[MACE-MPA-0 (machine-learned potential)] trigonal RuIrNiSi₆ (P3m1, trigonal): B_0 = 168 GPa
[MACE-MPA-0+D3(BJ) (machine-learned potential)] orthorhombic Sb₂SSeI₂ (Pmn2₁, orthorhombic): B_0 = 23 GPa
[PET-OMat-S (machine-learned potential)] orthorhombic Cu₃CoNi₂P₃ (Amm2, orthorhombic): B_0 = 166 GPa
[LDA] rock-salt GeSe: B_0 = 72 GPa [observed: GeSe (Pnma): bulk modulus 37.9 GPa]